Computed values

HSE06 run on HgK2SiTe4 (P4/nbm), P-42m site ordering, fraction of unlike pairs = 100% finished: computed electronic band gap = 1.44 eV
PBEsol run on Zn4PbS2Te3 (Cm), with the lattice vectors of CdZn4S2Te3 finished: harmonic mean of the directional hole effective masses = 0.857 mₑ
r²SCAN run on TiWAl10 (P312), +0.5% biaxial strain in the (0001) plane finished: mean density of states in a window of roughly ±0.4 eV centred on E_F = 0.378 states/eV per atom, spin polarization near the Fermi level = -21.58 %
r²SCAN run on Cr5Al2CN2 (R-3m), no spin finished: mean density of states in a window of roughly ±0.4 eV centred on E_F = 1.071 states/eV per atom, total energy with respect to the ferromagnetically initialized calculation = 404.0 meV per Cr atom
r²SCAN run on filled beta-cristobalite-type TaCsN2 (Fd-3m) finished: computed smallest valence-to-conduction band gap at the same k-point = 2.504 eV [expt.: band gap = 2.2 eV (powder, diffuse reflectance)]
WC run on AlMnBi2O6 (P4/mmm) finished: mean density of states in a window of roughly ±0.2 eV centred on E_F = 0.315 states/eV per atom, spin polarization near the Fermi level = 11.21 %, maximum local spin moment = 3.221 Bohr magnetons
PET-MAD-S 1.6 (machine-learned potential) run on Cu5Hg (Amm2) finished: lowest zone-center optical phonon frequency (negative if imaginary) = 55.87 cm-1
HSE06 run on Nd2O3 (P-3m1) finished: maximum local spin moment = 2.811 Bohr magnetons [expt.: ordered moment = 1.87 μB (trigonal A-type, ceramic, for Nd, 0.28 K, neutron powder diffraction)]
LDA run on Ti5RuFe4 (P4/mmm) (remark: doubtful: it includes the strain energy of another functional's geometry) finished: heat of formation = -0.55 eV atom⁻¹
PBEsol run on TaNi7 (Fm-3m) finished: heat of formation = -0.13 eV atom⁻¹
r²SCAN run on Rh6MnTa (P4/mmm) finished: mean density of states in a window of roughly ±0.2 eV centred on E_F = 0.841 states/eV per atom, spin polarization near the Fermi level = 13.01 %, maximum local spin moment = 3.873 Bohr magnetons
MACE-MPA-0 (machine-learned potential) run on SrTaBiO6 (P312) finished: heat of formation = -2.32 eV atom⁻¹